Relaxed structures from a DFT study of Bi on Ti's site in PbTiO3 (P4mm)

They can include metastable forms and reference structures, such as a clean host or a free molecule. Learned potentials proposed many of the starting structures, and made any amorphous part.

A periodic cell (BiO36Pb12Ti11, charge +1), relaxed in r2SCAN with forces of up to 0.18 eV/Å left:
60
Lattice="7.6846 -3.8423 4.4826 3.8423 7.6846 -4.4826 -3.8423 7.6846 4.4826" pbc="T T T"
O 3.838 5.747 -2.805
Ti 5.774 5.715 -2.388
O 1.936 5.817 -0.574
O 5.775 5.79 -0.629
O 1.931 9.605 -0.6
O 1.921 1.925 -0.471
Pb 3.922 3.94 -0.002
Pb 7.69 3.847 0.081
Pb -0.035 7.713 0.13
Pb 3.842 7.707 0.107
Pb 7.661 7.694 0.119
Pb -0.026 11.49 0.124
Pb 3.855 11.496 0.113
O 1.925 -0.082 1.529
O -0.087 1.928 1.544
O 3.926 1.921 1.53
O 1.929 3.931 1.533
O 5.771 -0.01 1.687
O 7.698 1.912 1.702
O 9.592 3.841 1.665
O 5.773 3.86 1.667
O -0.007 5.776 1.696
O 3.852 5.777 1.671
O 7.667 5.775 1.697
O 1.921 7.697 1.708
O 5.764 7.682 1.711
O 3.84 9.6 1.707
O 1.918 11.506 1.707
O -0.009 9.596 1.756
Bi 1.921 1.926 1.993
Ti 5.817 1.938 2.104
Ti 1.929 5.81 2.119
Ti 9.544 5.764 2.128
Ti 9.621 1.934 2.155
Ti 5.748 5.763 2.165
Ti 1.931 9.602 2.177
Ti 5.76 9.594 2.16
O 5.716 -1.91 3.919
O 5.761 1.942 3.867
O -1.917 5.702 3.938
O 1.94 5.741 3.879
O 5.76 5.752 3.925
O 1.974 9.605 3.931
O 5.761 9.584 3.928
O 1.921 1.921 4.014
Pb 7.583 0.097 4.49
Pb 0.098 7.594 4.489
Pb 7.59 11.443 4.484
Pb 3.856 3.849 4.648
Pb 3.883 7.656 4.614
O 0.011 5.743 6.14
O 5.75 0.013 6.152
O 3.842 1.924 6.215
O 1.923 3.837 6.216
O 5.755 3.849 6.239
O 3.851 5.75 6.234
O 5.757 7.669 6.232
Ti 1.913 5.766 6.647
Ti 5.762 1.905 6.667
Ti 5.762 5.763 6.718

A periodic cell (BiO36Pb12Ti11, charge -1), relaxed in r2SCAN with forces of up to 0.14 eV/Å left:
60
Lattice="7.6846 -3.8423 4.4826 3.8423 7.6846 -4.4826 -3.8423 7.6846 4.4826" pbc="T T T"
O 3.832 5.725 -2.864
Ti 5.763 5.728 -2.41
O 1.947 5.846 -0.664
O 1.947 1.944 -0.618
O 5.763 5.823 -0.641
O 1.979 9.579 -0.628
Pb 7.687 3.838 0.033
Pb 3.862 3.883 0.029
Pb -0.029 11.534 0.05
Pb -0.02 7.677 0.08
Pb 3.85 7.686 0.138
Pb 7.656 7.693 0.148
Pb 3.858 11.506 0.143
O 1.918 -0.168 1.468
O -0.183 1.92 1.46
O 4.003 1.929 1.505
O 1.924 4.022 1.483
O 5.786 -0.007 1.645
O 7.697 1.903 1.626
O 9.567 3.835 1.601
O 5.795 3.86 1.647
O -0.002 5.794 1.658
O 3.861 5.79 1.679
O 7.658 5.77 1.669
O 1.919 7.698 1.664
O -0.002 9.594 1.66
O 1.912 11.498 1.655
O 5.776 7.644 1.796
O 3.81 9.594 1.764
Ti 5.804 1.932 2.088
Ti 9.618 1.938 2.066
Ti 1.922 5.797 2.12
Ti 9.559 5.759 2.089
Ti 1.908 9.605 2.139
Ti 5.761 9.596 2.094
Ti 5.753 5.737 2.169
Bi 1.906 1.921 2.264
O 5.676 -1.851 3.895
O 5.746 1.941 3.86
O -1.861 5.665 3.913
O 1.923 5.699 3.887
O 5.761 5.701 3.934
O 1.944 9.609 3.892
O 5.761 9.583 3.911
Pb 7.642 0.03 4.506
O 1.951 1.923 4.463
Pb 0.026 7.665 4.519
Pb 7.64 11.496 4.48
Pb 3.87 7.683 4.555
Pb 3.836 3.823 4.671
O 5.742 0.02 6.139
O 0.015 5.729 6.131
O 5.753 7.675 6.132
O 5.767 3.836 6.191
O 3.841 5.754 6.185
O 3.882 1.932 6.29
O 1.925 3.872 6.294
Ti 5.787 1.898 6.644
Ti 1.905 5.792 6.626
Ti 5.768 5.766 6.597

A periodic cell (BiO36Pb12Ti11, atomic moments summing to 0.9 μB), relaxed in r2SCAN with forces of up to 0.18 eV/Å left:
60
Lattice="7.6846 -3.8423 4.4826 3.8423 7.6846 -4.4826 -3.8423 7.6846 4.4826" pbc="T T T"
O 3.831 5.736 -2.825
Ti 5.767 5.723 -2.386
O 1.931 1.936 -0.552
O 1.936 5.823 -0.608
O 5.767 5.8 -0.622
O 1.95 9.595 -0.605
Pb 3.882 3.907 0.025
Pb 7.688 3.847 0.059
Pb -0.025 7.695 0.114
Pb 3.842 7.691 0.132
Pb 7.667 7.689 0.139
Pb -0.022 11.509 0.095
Pb 3.853 11.508 0.137
O 1.921 -0.128 1.514
O -0.134 1.924 1.522
O 3.972 1.926 1.524
O 1.927 3.981 1.524
O 9.578 3.835 1.641
O 5.779 -0.01 1.675
O 7.699 1.907 1.666
O 5.788 3.861 1.666
O -0.005 5.786 1.688
O 3.857 5.784 1.685
O 7.666 5.772 1.686
O 1.919 7.698 1.691
O 5.772 7.665 1.749
O -0.004 9.597 1.712
O 3.825 9.597 1.734
O 1.913 11.503 1.687
Ti 5.813 1.934 2.104
Ti 9.618 1.935 2.12
Ti 1.926 5.805 2.132
Ti 9.555 5.759 2.118
Ti 5.764 9.598 2.124
Bi 1.919 1.925 2.167
Ti 5.752 5.75 2.168
Ti 1.92 9.603 2.162
O 5.705 -1.892 3.911
O 5.761 1.939 3.872
O -1.901 5.69 3.929
O 1.929 5.731 3.894
O 5.765 5.731 3.931
O 1.962 9.605 3.917
O 5.761 9.589 3.904
O 1.922 1.921 4.267
Pb 7.623 0.057 4.513
Pb 0.054 7.636 4.516
Pb 7.626 11.48 4.494
Pb 3.873 7.669 4.588
Pb 3.849 3.843 4.659
O 0.011 5.737 6.147
O 5.745 0.016 6.154
O 3.861 1.928 6.24
O 5.758 3.842 6.211
O 1.924 3.854 6.246
O 3.844 5.751 6.206
O 5.753 7.676 6.183
Ti 1.91 5.779 6.639
Ti 5.775 1.903 6.659
Ti 5.764 5.767 6.661

A periodic cell (BiO69Pb23Ti22, charge +1), relaxed in r2SCAN with forces of up to 0.28 eV/Å left:
115
Lattice="-11.5269 3.8423 0 0 -11.5269 4.4826 -3.8423 7.6846 8.9651" pbc="T T T"
O -9.606 3.758 1.503
O -3.843 -1.927 1.648
O -9.606 -0.016 1.64
O -1.934 -0.005 1.635
O -11.535 1.907 1.632
O -7.68 1.908 1.634
O -5.761 0.001 1.652
O -3.861 1.917 1.655
Ti -9.605 -1.926 2.111
Ti -5.754 -1.913 2.098
Ti -1.922 -1.919 2.102
Ti -9.608 1.866 2.076
Ti -5.779 1.924 2.113
Ti -1.984 1.921 2.094
O -9.608 1.926 3.832
O -1.919 1.916 3.848
O -5.715 -5.762 3.859
O -1.924 -5.754 3.855
O -9.604 -1.882 3.865
O -5.757 -1.914 3.862
O -1.921 -1.921 3.862
O -5.774 1.919 3.871
O -9.605 -5.759 3.967
O -9.613 5.759 4.002
Pb -7.587 -7.768 4.46
Pb -3.839 -7.675 4.543
Pb -11.62 -3.741 4.465
Pb -7.588 -3.74 4.473
Pb -3.817 -3.817 4.555
Pb -11.539 0.037 4.554
Pb -7.668 0.027 4.56
Pb -3.839 0 4.566
Pb -11.537 3.841 4.588
Pb -7.687 3.835 4.587
Pb -3.842 3.836 4.564
O -11.617 -5.761 5.995
O -7.592 -5.76 6
O -9.603 -3.745 6.002
O -5.746 -7.686 6.127
O -1.932 -7.673 6.133
O -3.821 -5.75 6.143
O -5.747 -3.827 6.132
O -1.92 -3.833 6.147
O -11.526 -1.897 6.127
O -7.672 -1.896 6.136
O -3.836 -1.906 6.148
O -9.606 0.027 6.143
O -5.756 0.007 6.148
O -3.841 1.925 6.148
O -13.447 3.844 6.146
O -5.761 3.84 6.14
O -13.447 7.674 6.139
O -11.526 1.928 6.15
O -7.687 1.926 6.158
O -9.605 3.842 6.163
O -11.532 5.764 6.162
O -7.684 5.763 6.154
Bi -9.601 -5.757 6.457
Ti -5.699 -5.753 6.582
Ti -1.901 -5.752 6.607
Ti -9.599 -1.855 6.585
Ti -5.753 -1.912 6.61
Ti -1.921 -1.917 6.613
Ti -9.611 1.936 6.621
Ti -5.759 1.917 6.607
Ti -13.453 5.754 6.613
Ti -9.61 5.765 6.603
Ti -5.766 5.757 6.581
O -5.76 -5.76 8.338
O -9.607 -1.917 8.339
O -5.761 5.761 8.344
O -13.449 9.565 8.341
O -13.439 -1.911 8.365
O -5.749 -1.919 8.368
O -13.449 1.922 8.37
O -9.619 1.923 8.379
O -5.755 1.918 8.366
O -13.455 5.749 8.372
O -9.608 5.765 8.364
Pb -3.938 7.596 8.937
Pb -7.68 0.003 9.039
Pb -7.689 3.847 9.036
Pb -3.854 3.82 9.023
Pb -11.519 7.659 9.023
Pb -7.707 7.678 9.03
Pb -11.531 -3.848 9.066
Pb -7.678 -3.842 9.059
Pb -3.826 -3.829 9.06
Pb -11.541 0.013 9.065
Pb -3.832 -0.015 9.059
Pb -11.539 3.831 9.06
O -3.843 -5.763 10.623
O -9.605 -3.841 10.635
O -5.761 -3.844 10.624
O -11.525 -1.92 10.626
O -7.687 -1.923 10.607
O -9.605 -0.002 10.627
O -5.765 0.001 10.627
O -7.682 1.92 10.604
O -3.843 1.917 10.627
O -9.608 3.844 10.627
O -5.77 3.843 10.612
O -11.526 5.76 10.628
O -3.831 -1.923 10.67
O -13.447 0.011 10.669
O -11.538 1.921 10.67
O -13.449 3.827 10.669
Ti -13.449 -1.931 11.071
Ti -9.6 -1.925 11.063
Ti -5.769 -1.918 11.072
Ti -9.596 1.924 11.068
Ti -5.769 1.934 11.056
Ti -13.446 1.921 11.157
O -9.6 -1.918 12.825
O -5.806 -1.919 12.826

A periodic cell (BiO69Pb23Ti22, charge -1), relaxed in r2SCAN with forces of up to 0.12 eV/Å left:
115
Lattice="-11.5269 3.8423 0 0 -11.5269 4.4826 -3.8423 7.6846 8.9651" pbc="T T T"
Pb -0.028 -0.024 0.064
O -9.602 3.661 1.519
O -9.602 -0.022 1.634
O -3.842 -1.945 1.668
O -5.748 -0.004 1.669
O -1.954 -0.023 1.679
O -11.542 1.879 1.688
O -7.664 1.88 1.678
O -3.862 1.906 1.663
Ti -9.609 -1.918 2.103
Ti -5.755 -1.914 2.103
Ti -1.916 -1.92 2.133
Ti -9.602 1.867 2.123
Ti -5.77 1.929 2.136
Ti -1.978 1.918 2.13
O -9.598 -5.756 3.872
O -5.699 -5.757 3.851
O -1.932 -5.747 3.881
O -9.602 -1.855 3.853
O -5.751 -1.904 3.866
O -1.918 -1.912 3.897
O -5.767 1.919 3.9
O -1.894 1.91 3.898
O -9.597 1.951 3.89
Pb -11.558 -3.806 4.54
Pb -7.653 -3.805 4.543
O -9.593 5.755 4.482
Pb -7.652 -7.697 4.55
Pb -3.842 -7.672 4.574
Pb -3.834 -3.823 4.576
Pb -11.538 0.019 4.574
Pb -7.672 0.011 4.575
Pb -3.837 -0.001 4.582
Pb -3.85 3.836 4.579
Pb -11.534 3.842 4.674
Pb -7.693 3.839 4.671
O -11.715 -5.761 5.996
O -7.495 -5.749 6.004
O -9.603 -3.65 5.991
O -3.818 -5.734 6.144
O -9.61 0.024 6.139
O -5.722 -7.691 6.176
O -1.957 -7.661 6.172
O -5.725 -3.81 6.163
O -1.931 -3.826 6.165
O -11.543 -1.872 6.158
O -7.662 -1.87 6.165
O -3.837 -1.893 6.162
O -5.743 0.009 6.158
O -11.533 1.921 6.193
O -7.681 1.912 6.192
O -3.846 1.926 6.162
O -13.453 3.843 6.187
O -5.752 3.835 6.182
O -13.456 7.675 6.158
O -9.599 3.799 6.291
O -11.568 5.762 6.288
O -7.641 5.763 6.291
Ti -5.703 -5.75 6.617
Ti -1.909 -5.758 6.625
Ti -9.602 -1.868 6.614
Ti -5.76 -1.915 6.625
Ti -1.935 -1.927 6.636
Ti -5.758 1.908 6.629
Ti -9.608 5.762 6.589
Ti -5.746 5.754 6.65
Ti -9.608 1.906 6.661
Ti -13.472 5.76 6.656
Bi -9.604 -5.756 6.781
O -13.456 9.549 8.349
O -5.78 -5.756 8.386
O -9.607 -1.955 8.379
O -13.443 -1.923 8.387
O -5.761 -1.926 8.387
O -13.464 1.906 8.394
O -9.61 1.875 8.421
O -5.755 1.901 8.384
O -5.728 5.747 8.411
O -13.491 5.755 8.415
O -9.604 5.753 8.402
Pb -7.7 3.863 9.049
Pb -11.493 7.661 9.038
Pb -11.525 -3.854 9.149
Pb -3.849 -3.846 9.072
Pb -11.532 -0.009 9.075
Pb -7.682 -0.013 9.06
Pb -3.849 -0.007 9.075
Pb -3.855 3.837 9.061
Pb -11.511 3.858 9.055
Pb -7.708 7.66 9.05
Pb -7.69 -3.862 9.15
O -3.84 -5.771 10.635
O -7.689 -1.92 10.64
O -13.452 -0.005 10.649
O -9.604 -0.004 10.639
O -5.771 0 10.642
O -11.525 1.915 10.642
O -7.68 1.913 10.611
O -3.853 1.915 10.643
O -13.448 3.84 10.641
O -9.607 3.84 10.629
O -5.781 3.835 10.642
O -11.522 5.759 10.63
O -5.753 -3.849 10.666
O -11.525 -1.921 10.66
O -3.846 -1.922 10.651
O -9.605 -3.805 10.767
Ti -13.453 -1.928 11.087
Ti -9.601 -1.904 11.127
Ti -5.769 -1.917 11.089
Ti -13.444 1.921 11.088
Ti -9.593 1.921 11.064
Ti -5.771 1.93 11.086
O -5.821 -1.915 12.835
O -9.594 -1.89 12.888

A periodic cell (BiO69Pb23Ti22, atomic moments summing to 0.9 μB), relaxed in r2SCAN with forces of up to 0.13 eV/Å left:
115
Lattice="-11.5269 3.8423 0 0 -11.5269 4.4826 -3.8423 7.6846 8.9651" pbc="T T T"
Pb -0.051 -0.046 0.025
O -9.604 3.708 1.518
O -9.604 -0.017 1.637
O -3.844 -1.935 1.658
O -5.753 -0.002 1.659
O -1.943 -0.013 1.661
O -11.539 1.893 1.665
O -7.672 1.894 1.658
O -3.86 1.912 1.66
Ti -9.606 -1.921 2.104
Ti -5.755 -1.912 2.105
Ti -1.919 -1.918 2.119
Ti -9.606 1.867 2.106
Ti -5.775 1.928 2.124
Ti -1.981 1.92 2.118
O -9.604 -5.757 3.891
O -5.712 -5.758 3.851
O -1.926 -5.75 3.869
O -9.602 -1.874 3.857
O -5.756 -1.909 3.868
O -1.922 -1.917 3.881
O -9.603 1.935 3.866
O -5.771 1.919 3.886
O -1.91 1.913 3.878
O -9.61 5.757 4.277
Pb -7.628 -7.725 4.508
Pb -11.578 -3.783 4.508
Pb -7.631 -3.783 4.511
Pb -3.841 -7.673 4.558
Pb -3.828 -3.821 4.566
Pb -11.54 0.024 4.566
Pb -7.671 0.016 4.569
Pb -3.839 0 4.577
Pb -11.544 3.834 4.637
Pb -7.68 3.828 4.634
Pb -3.846 3.836 4.575
O -11.665 -5.762 6.007
O -7.541 -5.754 6.005
O -9.603 -3.697 6.005
O -3.82 -5.742 6.142
O -5.737 -3.818 6.15
O -11.534 -1.885 6.145
O -9.607 0.023 6.142
O -5.733 -7.689 6.152
O -1.945 -7.668 6.154
O -1.927 -3.83 6.157
O -7.668 -1.883 6.152
O -3.837 -1.899 6.157
O -5.749 0.009 6.154
O -11.53 1.924 6.175
O -7.683 1.919 6.175
O -3.844 1.927 6.159
O -13.451 3.844 6.172
O -9.602 3.82 6.224
O -5.757 3.839 6.164
O -11.551 5.764 6.225
O -7.662 5.763 6.218
O -13.452 7.676 6.151
Ti -5.701 -5.752 6.603
Ti -1.905 -5.757 6.614
Ti -9.601 -1.862 6.606
Ti -5.758 -1.915 6.617
Ti -1.93 -1.924 6.628
Ti -9.61 1.92 6.639
Ti -5.758 1.913 6.621
Ti -13.462 5.758 6.637
Ti -9.607 5.763 6.59
Ti -5.755 5.759 6.618
Bi -9.602 -5.758 6.663
O -13.455 9.564 8.346
O -5.77 -5.76 8.364
O -13.443 -1.92 8.374
O -9.605 -1.936 8.364
O -5.759 -1.924 8.377
O -13.457 1.912 8.385
O -9.612 1.901 8.397
O -5.755 1.91 8.378
O -13.472 5.756 8.396
O -9.603 5.764 8.366
O -5.746 5.757 8.378
Pb -3.855 3.833 9.043
Pb -7.691 3.854 9.045
Pb -11.508 7.667 9.032
Pb -7.702 7.673 9.043
Pb -11.537 -3.844 9.113
Pb -7.674 -3.841 9.109
Pb -3.839 -3.839 9.063
Pb -11.535 0.001 9.067
Pb -7.68 -0.003 9.05
Pb -3.843 -0.008 9.065
Pb -11.525 3.845 9.056
O -3.842 -5.767 10.63
O -5.758 -3.845 10.645
O -11.525 -1.921 10.644
O -7.687 -1.921 10.625
O -3.843 -1.922 10.65
O -13.449 -0.001 10.648
O -9.603 -0.002 10.632
O -5.769 0.002 10.636
O -11.528 1.919 10.643
O -7.68 1.918 10.607
O -3.848 1.919 10.635
O -13.448 3.838 10.642
O -9.607 3.845 10.625
O -5.776 3.84 10.628
O -11.522 5.763 10.626
O -9.604 -3.823 10.697
Ti -13.452 -1.927 11.079
Ti -9.601 -1.913 11.096
Ti -5.767 -1.916 11.082
Ti -13.446 1.921 11.105
Ti -9.595 1.925 11.061
Ti -5.768 1.933 11.073
O -5.806 -1.916 12.833
O -9.597 -1.905 12.857

A periodic cell (BiO36Pb12Ti11, charge +1), relaxed in HSE06 with forces of up to 0.12 eV/Å left:
60
Lattice="7.6846 -3.8423 4.4826 3.8423 7.6846 -4.4826 -3.8423 7.6846 4.4826" pbc="T T T"
O 3.837 5.748 -2.812
Ti 5.774 5.716 -2.383
O 5.774 5.779 -0.663
O 1.935 5.809 -0.608
O 1.922 9.604 -0.635
O 1.921 1.924 -0.505
Pb 11.434 3.76 0.036
Pb 3.922 3.939 0.028
Pb 7.689 3.847 0.114
Pb 3.85 7.714 0.139
Pb 7.655 7.702 0.15
Pb 3.865 11.493 0.145
Pb -0.036 7.714 0.165
Pb -0.026 11.49 0.157
O 1.926 -0.065 1.55
O -0.072 1.928 1.565
O 3.91 1.921 1.55
O 1.928 3.915 1.552
O 5.772 -0.009 1.677
O 7.696 1.913 1.696
O 9.595 3.842 1.66
O 5.77 3.856 1.657
O -0.008 5.774 1.686
O 3.85 5.774 1.66
O 7.668 5.771 1.69
O 1.919 7.696 1.701
O 5.763 7.682 1.709
O 3.84 9.601 1.708
O 1.919 11.507 1.701
O -0.011 9.597 1.751
Bi 1.92 1.926 2.01
Ti 5.817 1.936 2.11
Ti 1.928 5.81 2.121
Ti 9.543 5.765 2.132
Ti 9.619 1.935 2.158
Ti 5.748 5.762 2.162
Ti 1.931 9.602 2.179
Ti 5.762 9.594 2.165
O 5.767 1.938 3.832
O 1.938 5.749 3.841
O 5.724 -1.909 3.885
O -1.916 5.711 3.903
O 5.757 5.75 3.883
O 1.965 9.603 3.896
O 5.762 9.587 3.893
O 1.922 1.922 3.995
Pb 7.582 0.095 4.525
Pb 0.099 7.594 4.521
Pb 3.884 7.656 4.645
Pb 3.85 3.845 4.678
O 5.751 0.011 6.148
O 0.011 5.747 6.135
O 3.844 1.923 6.214
O 1.922 3.839 6.214
O 5.757 3.848 6.236
O 3.852 5.752 6.231
O 5.759 7.667 6.227
Ti 1.915 5.766 6.65
Ti 5.762 1.905 6.669
Ti 5.762 5.762 6.722

A periodic cell (BiO36Pb12Ti11, charge -1), relaxed in HSE06:
60
Lattice="7.6846 -3.8423 4.4826 3.8423 7.6846 -4.4826 -3.8423 7.6846 4.4826" pbc="T T T"
O 3.827 5.721 -2.87
Ti 5.762 5.719 -2.404
O 1.948 1.947 -0.652
O 1.944 5.837 -0.699
O 5.762 5.811 -0.675
O 1.97 9.578 -0.66
Pb 11.48 3.812 0.036
Pb 7.688 3.838 0.061
Pb -0.045 3.872 0.066
Pb 3.86 3.881 0.071
Pb -0.023 7.682 0.115
Pb -0.029 11.531 0.079
Pb 3.859 7.693 0.173
Pb 7.655 7.701 0.18
Pb 3.867 11.506 0.172
O 1.919 -0.182 1.486
O -0.199 1.92 1.475
O 4.018 1.927 1.521
O 1.924 4.037 1.502
O 5.789 -0.01 1.646
O 7.698 1.903 1.615
O 9.563 3.83 1.598
O 5.799 3.86 1.648
O 1.916 11.496 1.644
O -0.007 5.799 1.659
O 3.863 5.796 1.677
O 7.657 5.768 1.66
O 1.919 7.701 1.653
O -0.003 9.596 1.657
O 5.778 7.644 1.783
O 3.81 9.595 1.752
Ti 5.813 1.93 2.098
Ti 9.616 1.936 2.069
Ti 1.92 5.807 2.126
Ti 9.551 5.757 2.095
Ti 1.911 9.607 2.135
Ti 5.763 9.597 2.091
Ti 5.754 5.74 2.168
Bi 1.909 1.919 2.281
O 5.754 1.937 3.831
O 5.684 -1.857 3.86
O -1.864 5.673 3.882
O 1.923 5.711 3.854
O 5.763 5.706 3.896
O 1.937 9.611 3.852
O 5.758 9.584 3.865
O 1.956 1.92 4.453
Pb 0.028 7.662 4.558
Pb 3.866 7.682 4.583
Pb 3.833 3.821 4.703
O 5.737 0.021 6.141
O 0.016 5.724 6.129
O 5.753 7.674 6.121
O 5.767 3.838 6.185
O 3.842 5.754 6.18
O 3.883 1.934 6.279
O 1.926 3.871 6.274
Ti 5.783 1.9 6.649
Ti 1.907 5.787 6.626
Ti 5.767 5.767 6.6

A periodic cell (BiO36Pb12Ti11, net moment 1 μB), relaxed in HSE06 with forces of up to 0.14 eV/Å left:
60
Lattice="7.6846 -3.8423 4.4826 3.8423 7.6846 -4.4826 -3.8423 7.6846 4.4826" pbc="T T T"
O 3.83 5.739 -2.85
Ti 5.763 5.721 -2.395
O 1.943 5.808 -0.662
O 5.76 5.792 -0.673
O 1.946 9.588 -0.653
O 1.933 1.94 -0.627
Pb 11.467 3.802 0.022
Pb 7.687 3.84 0.082
Pb 3.877 3.896 0.052
Pb -0.024 7.692 0.125
Pb -0.025 11.518 0.099
Pb 3.843 7.69 0.165
Pb 7.672 7.688 0.165
Pb 3.853 11.515 0.16
O 1.919 -0.121 1.515
O -0.128 1.922 1.523
O 3.965 1.923 1.533
O 1.922 3.974 1.53
O 7.697 1.909 1.642
O 9.584 3.836 1.624
O 5.78 -0.009 1.654
O 5.785 3.859 1.652
O -0.01 5.782 1.667
O 3.853 5.781 1.672
O 7.666 5.769 1.666
O 1.915 7.694 1.669
O 5.772 7.662 1.734
O -0.002 9.6 1.677
O 3.823 9.599 1.717
O 1.914 11.506 1.658
Ti 5.815 1.931 2.1
Ti 9.617 1.934 2.104
Ti 1.917 5.806 2.126
Ti 9.552 5.758 2.111
Ti 1.92 9.605 2.141
Ti 5.761 9.599 2.117
Bi 1.921 1.924 2.185
Ti 5.751 5.75 2.16
O 5.765 1.933 3.826
O 1.92 5.734 3.848
O 5.719 -1.889 3.857
O -1.892 5.704 3.875
O 5.763 5.728 3.885
O 1.945 9.611 3.858
O 5.756 9.593 3.856
O 1.924 1.91 4.244
Pb 7.625 0.047 4.529
Pb 0.049 7.646 4.535
Pb 3.865 7.681 4.594
Pb 3.848 3.84 4.677
O 5.746 0.013 6.14
O 0.008 5.74 6.129
O 5.756 7.679 6.144
O 3.858 1.927 6.221
O 5.761 3.841 6.179
O 1.923 3.854 6.22
O 3.843 5.753 6.173
Ti 5.769 1.905 6.642
Ti 1.912 5.777 6.621
Ti 5.766 5.769 6.623

A periodic cell (BiO36Pb12Ti11, charge +1), relaxed in DD-RSH-CAM with forces of up to 0.11 eV/Å left:
60
Lattice="7.6846 -3.8423 4.4826 3.8423 7.6846 -4.4826 -3.8423 7.6846 4.4826" pbc="T T T"
O 3.835 5.747 -2.814
Ti 5.772 5.716 -2.386
O 5.77 5.773 -0.679
O 1.921 9.604 -0.652
O 1.935 5.806 -0.622
O 1.921 1.924 -0.51
Pb 3.922 3.94 0.045
Pb 7.689 3.846 0.127
Pb 11.433 3.758 0.054
Pb -0.038 7.717 0.179
Pb 3.849 7.716 0.152
Pb 7.653 7.702 0.162
Pb -0.027 11.487 0.171
Pb 3.865 11.492 0.158
O 1.927 -0.062 1.558
O -0.067 1.928 1.571
O 3.907 1.921 1.559
O 1.928 3.912 1.56
O 5.773 -0.011 1.676
O 7.696 1.913 1.692
O 9.595 3.841 1.659
O 5.771 3.855 1.656
O -0.01 5.775 1.685
O 3.85 5.776 1.659
O 7.669 5.772 1.686
O 1.92 7.697 1.7
O 5.763 7.683 1.707
O 3.84 9.601 1.708
O 1.92 11.507 1.698
O -0.012 9.597 1.754
Bi 1.92 1.926 2.009
Ti 5.816 1.934 2.107
Ti 1.927 5.81 2.118
Ti 9.545 5.765 2.128
Ti 9.617 1.933 2.156
Ti 5.75 5.763 2.158
Ti -1.923 9.604 2.245
Ti 1.93 9.602 2.178
Ti 5.763 9.595 2.16
O 5.772 1.934 3.816
O 1.934 5.754 3.825
O 5.726 -1.91 3.872
O -1.916 5.713 3.892
O 5.759 5.75 3.865
O 1.963 9.602 3.883
O 5.766 9.59 3.877
O 1.921 1.922 3.981
Pb 7.58 0.096 4.542
Pb 0.101 7.593 4.538
Pb 3.852 3.846 4.691
Pb 3.886 7.654 4.658
O 5.75 0.013 6.148
O 0.011 5.747 6.136
O 3.845 1.924 6.212
O 1.924 3.84 6.21
O 5.757 3.85 6.238
O 3.853 5.752 6.233
O 5.759 7.666 6.229
Ti 1.916 5.765 6.649
Ti 5.761 1.907 6.669

A periodic cell (BiO36Pb12Ti11, charge -1), relaxed in DD-RSH-CAM:
60
Lattice="7.6846 -3.8423 4.4826 3.8423 7.6846 -4.4826 -3.8423 7.6846 4.4826" pbc="T T T"
Pb 3.798 7.658 -4.421
O 3.824 5.718 -2.872
Ti 5.76 5.714 -2.406
O 1.947 1.947 -0.668
O 1.94 5.829 -0.714
O 5.761 5.8 -0.69
O 1.961 9.576 -0.674
Pb 7.686 3.838 0.075
Pb -0.044 3.869 0.092
Pb 3.858 3.879 0.094
Pb -0.027 7.681 0.128
Pb -0.031 11.532 0.092
Pb 3.857 7.689 0.184
Pb 7.659 7.699 0.192
Pb 3.865 11.511 0.182
O 1.921 -0.189 1.503
O -0.205 1.921 1.491
O 4.027 1.927 1.535
O 1.925 4.044 1.52
O 5.792 -0.013 1.649
O 7.7 1.902 1.607
O 9.56 3.827 1.599
O 1.917 11.494 1.64
O 5.801 3.861 1.652
O -0.01 5.802 1.666
O 3.864 5.8 1.68
O 7.657 5.77 1.656
O 1.919 7.703 1.651
O -0.004 9.596 1.658
O 3.808 9.596 1.741
O 5.779 7.644 1.769
Ti 5.819 1.929 2.098
Ti 9.614 1.933 2.066
Ti 1.918 5.813 2.127
Ti 9.548 5.756 2.094
Ti 1.911 9.607 2.131
Ti 5.763 9.598 2.075
Ti 5.756 5.742 2.163
Bi 1.911 1.918 2.296
O 5.692 -1.863 3.847
O 5.765 1.935 3.818
O 1.921 5.721 3.842
O 1.934 9.61 3.836
O 5.759 9.586 3.837
O -1.869 5.679 3.869
O 5.767 5.711 3.878
O 1.956 1.92 4.454
Pb 0.025 7.663 4.581
Pb 3.865 7.68 4.595
Pb 3.836 3.824 4.713
O 5.733 0.023 6.144
O 0.018 5.721 6.131
O 5.752 7.673 6.116
O 5.765 3.84 6.183
O 3.844 5.752 6.178
O 3.885 1.935 6.266
O 1.928 3.873 6.258
Ti 5.78 1.903 6.647
Ti 1.91 5.784 6.625
Ti 5.767 5.767 6.596

A periodic cell (BiO36Pb12Ti11, net moment 1 μB), relaxed in DD-RSH-CAM with forces of up to 0.12 eV/Å left:
60
Lattice="7.6846 -3.8423 4.4826 3.8423 7.6846 -4.4826 -3.8423 7.6846 4.4826" pbc="T T T"
O 3.829 5.734 -2.853
Ti 5.761 5.717 -2.395
O 1.938 5.801 -0.679
O 5.759 5.778 -0.684
O 1.935 9.588 -0.665
O 1.933 1.939 -0.643
Pb 7.684 3.842 0.095
Pb 11.469 3.801 0.052
Pb -0.061 3.892 0.072
Pb 3.878 3.897 0.071
Pb -0.028 7.694 0.136
Pb -0.025 11.514 0.114
Pb 3.848 7.691 0.166
Pb 7.668 7.691 0.173
Pb 3.855 11.516 0.166
O 1.922 -0.127 1.536
O -0.134 1.924 1.54
O 1.923 3.978 1.55
O 3.97 1.923 1.55
O 7.699 1.909 1.635
O 9.579 3.834 1.624
O 5.783 -0.011 1.654
O 5.786 3.859 1.653
O -0.011 5.787 1.668
O 3.854 5.787 1.67
O 7.666 5.77 1.662
O 1.918 7.697 1.667
O 5.77 7.663 1.725
O -0.003 9.599 1.677
O 3.822 9.599 1.712
O 1.917 11.504 1.656
Ti 5.819 1.929 2.099
Ti 9.617 1.932 2.099
Ti 1.916 5.81 2.124
Ti 9.55 5.757 2.11
Ti 1.919 9.606 2.138
Ti 5.762 9.601 2.104
Bi 1.916 1.921 2.202
Ti 5.752 5.752 2.152
O 5.727 -1.892 3.844
O 5.777 1.928 3.812
O 1.918 5.747 3.834
O 1.939 9.61 3.844
O 5.76 9.597 3.831
O -1.897 5.713 3.862
O 5.765 5.731 3.865
O 1.926 1.912 4.247
Pb 0.05 7.642 4.556
Pb 3.864 7.674 4.607
Pb 3.849 3.843 4.686
O 5.739 0.015 6.14
O 0.01 5.735 6.131
O 5.755 7.677 6.139
O 3.861 1.928 6.215
O 5.759 3.842 6.177
O 1.924 3.856 6.211
O 3.844 5.752 6.172
Ti 5.769 1.907 6.638
Ti 1.913 5.775 6.618
Ti 5.766 5.769 6.619
